compound	space group	case	functional	remark	ω_max(Γ) [1/cm]	experimental value
orthorhombic Au3VS2Te2	Cmm2, No. 35	-	PET-MAD-S 1.6 (machine-learned potential)	without LO-TO splitting	364	-
trigonal Mg2ZnSSe2	P3m1, No. 156	using the Cd2ZnSSe2 cell parameters	r2SCAN	without LO-TO splitting	353	-
tetragonal Ga3P2Sb	I-4m2, No. 119	under biaxial strain of +2.4% in the (001) plane	r2SCAN	without LO-TO splitting	338	Ga3P2Sb (alloy, F-43m): highest zone-centre phonon 335 cm⁻¹ (film, Raman scattering)
SiO2	C2221	+3.6% shear strain between [100] and [010]	r2SCAN	without LO-TO splitting	1256	unstrained SiO2 (rutile (stishovite), P42/mnm): highest zone-centre phonon 967 cm⁻¹ (Raman scattering)
monoclinic PbTi2O5	C2, No. 5	-	PBEsol	without LO-TO splitting	801	-
monoclinic Sb4S4I3Cl	Cm, No. 8	using the Sb4Se4I3Cl cell parameters	PET-OMat-S+D3(BJ) (machine-learned potential)	without LO-TO splitting	252	-
β-HgS	-	uniaxial [001] strain of -0.5%	PBEsol+D3	doubtful: the differences between the cells may be largely numerical noise or rounding; without LO-TO splitting	216	HgS (F-43m): highest zone-centre phonon 177 cm⁻¹ (film, optical spectra)
HfSeTe	P3m1	-	r2SCAN+D3(BJ)	without LO-TO splitting	205	-
cubic ScCo4Zn	F-43m, No. 216	-	HSE06	without LO-TO splitting	350	-
orthorhombic ZrVN2	Pmma, No. 51	-	PBEsol	without LO-TO splitting	746	-
orthorhombic Sn4SiGe5	Imm2, No. 44	under biaxial strain of -3% in the (010) plane	MACE-MPA-0 (machine-learned potential)	without LO-TO splitting	292	-
CsCl-type RuSi	Pm-3m, No. 221	-	HSE06	without LO-TO splitting	229	-
SrPb2SnTe4	P2/m	-	PBEsol	without LO-TO splitting	131	-
Al2SnSe	I-42d	+2% biaxial strain in the (110) plane	r2SCAN	without LO-TO splitting	340	-
rhombohedral MgBeZn2Te4	R3m, No. 160	under biaxial strain of -2.4% in the (10-10) plane	MACE-MPA-0 (machine-learned potential)	without LO-TO splitting	490	-
tetragonal SrCaO2	P4/mmm, No. 123	-	rigid-ion Morse (force field)	without LO-TO splitting	493	-
cubic FeIr7	Fm-3m, No. 225	-	SevenNet-0 (machine-learned potential)	not the ground state; without LO-TO splitting	141	-
rhombohedral MgCd4Se2Te3	R3m, No. 160	at a pressure of 4 GPa	PBEsol	without LO-TO splitting	302	-
A15 V3Au	Pm-3n	+1.6% biaxial strain in the (110) plane	PBEsol	without LO-TO splitting	237	-
orthorhombic HfTi2N	Cmmm, No. 65	-	HSE03	without LO-TO splitting	652	-
CaCd2ZnTe4	R3m	-	r2SCAN	without LO-TO splitting	225	-
trigonal CsRbCd2P2	P-3m1, No. 164	-	r2SCAN	without LO-TO splitting	266	-
Ru2NiAl3	P4/mmm	-	HSE12	without LO-TO splitting	386	-
TiZrSe3Te	P3m1	-	r2SCAN+rVV10	without LO-TO splitting	281	-